Simulation summary

Formula & Space group & Case & experimental value & Theory & Remark & Result \\
\hline
CuAu-ordered GaP$_{0.5}$As$_{0.5}$ & - & Si$_\text{As}$, site fraction 1/8 & undoped GaP0.5As0.5 (alloy, F-43m): band gap 2.0 eV (300 K) & vdW-DF-cx & - & calculated widest gap near the Fermi level 1.156 eV; calculated gap between filled and empty levels 0.000 eV \\
tetragonal MgO (magnesium monoxide) & P4$_{2}$/mnm & Ga$_\text{Mg}$, site fraction 1/16 & - & GGA-PBEsol & doubtful: it includes the strain energy of another functional's geometry & substitution energy 2.4 eV \\
(001)-oriented monoclinic PbGe$_{5}$ surface & C2/m & slab thickness = 9.8 Å & - & PET-OMat-S (machine-learned potential) & - & surface energy 0.8 J/m2 \\
Heusler TiCo$_{2}$Sn & Fm$\bar{3}$m & Pd$_\text{Co}$, site fraction 1/16 & - & GGA-PBEsol & - & lattice constant a 6.030 Å; mean distance from the doped site to its 8 nearest neighbours 2.666 Å; change in volume per atom 1.349 % \\
monoclinic CdGeI$_{4}$ & Pm & 2D sheet, 1-layer-thick film & - & MACE-MPA-0+D3(BJ) (machine-learned potential) & - & energy of formation -0.7 eV/atom \\
orthorhombic Ti$_{2}$N$_{2}$S & Cmc2$_{1}$ & - & - & r²SCAN & - & volume 18 Å³/atom \\
trigonal TiTaAlC & P$\bar{3}$m1 & Zn$_\text{Al}$, site fraction 1/8 & - & GGA-PBEsol & - & density of states within about 0.4 eV of the Fermi level 0.338 states/eV per atom \\
TiSi2 & - & (001) film, about 7 Å thick, with Mo for the outermost Si & - & r²SCAN & - & density of states within about 0.2 eV of the Fermi level 0.671 states/eV per atom \\
hexagonal SrPtAs & P6$_{3}$/mmc & - & a = 4.245, c = 8.951 Å (single crystal, 298 K, single-crystal X-ray diffraction) & GGA-PBE & - & lattice constant a 4.295 Å; lattice constant c 9.099 Å; density 8.169 g/cm³; mean distance to the nearest neighbour 2.775 Å; shortest distance between two atoms 2.480 Å \\
rhombohedral Mg$_{2}$GeHfO$_{6}$ & R3 & neutral V$_\text{Mg}$ (site 2 of 2), simulation box of 40 atoms & - & GGA-PBEsol & - & net spin moment of the cell 2 μB; largest spin moment on one atom 0.201 μB \\
VFe & - & (110)-cut slab, about 10 Å thick, with titanium in place of the outermost vanadium & - & GGA-PBEsol & - & work function 4.3 eV \\
monoclinic HfTi$_{2}$VO$_{8}$ & P2/m & neutral Vac$_\text{O}$ (next to 2 Ti and 1 V), simulation box of 24 atoms & - & WC & - & calculated widest gap near the Fermi level 1.700 eV; calculated gap between filled and empty levels 0.000 eV \\